Q: What does r2SCAN+D3(BJ)-ATM give for Sr3Ti2HfO9 [P-3m1]?
A: The average volume per atom is 12.5 Å^3/atom.

Q: What does LDA give for L12 ScAl3 [Pm-3m]?
A: The average volume per atom is 16.4 Å^3/atom.

Task: estimate the PBEsol result for PtIr2 [P-3m1].
Answer: average volume per atom 14.4 Å^3/atom

Q: What does r²SCAN give for BeCd₄SSe₄ [Imm2]?
A: The average volume per atom is 25.5 Å^3/atom.

Q: What does r²SCAN give for LaScPtSi₂ [I-4m2]?
A: The average volume per atom is 19.8 Å^3/atom.

Task: estimate the PET-OMat-S (machine-learned potential) result for Hf₂MnFeRu₄ [I4/mmm].
Answer: average volume per atom 15.2 Å^3/atom

Q: What does HISS give for LaScGa2 [P4/mmm] (-0.5% uniaxial strain along [001])?
A: The average volume per atom is 22.5 Å^3/atom.

Task: estimate the PBEsol result for TiRu₅ [P-62m].
Answer: average volume per atom 13.6 Å^3/atom

Q: What does PBEsol give for HfSiO4 [P63mc]?
A: The average volume per atom is 23.0 Å^3/atom.
In experiments on HfSiO4 (I41/amd), the volume is 10.73 Å³/atom (diffraction).

Q: What does MACE-MPA-0 (machine-learned potential) give for Zr₂Au₃ [P4/nmm]?
A: The average volume per atom is 19.6 Å^3/atom.

Task: estimate the OFR2 result for LaYAuPd [F-43m].
Answer: average volume per atom 23.4 Å^3/atom

Task: estimate the PET-OMat-S (machine-learned potential) result for Ti₂Ru₄IrAl₃ [P4mm].
Answer: average volume per atom 14.0 Å^3/atom

Q: What does r²SCAN give for ordered Hf₀.₅Zr₀.₂₅Ti₀.₂₅O₂ [Cmm2] (+2.4% biaxial strain parallel to (001))?
A: The average volume per atom is 12.5 Å^3/atom.

Q: What does SevenNet-0 (machine-learned potential) give for Ba2CoAuN [P4/mmm]?
A: The average volume per atom is 24.7 Å^3/atom.

Q: What does HISS give for AlSn₂GeC₃N [Pm]?
A: The average volume per atom is 13.3 Å^3/atom.

Task: estimate the r²SCAN result for MgAu2ZnSn [P3m1].
Answer: average volume per atom 19.9 Å^3/atom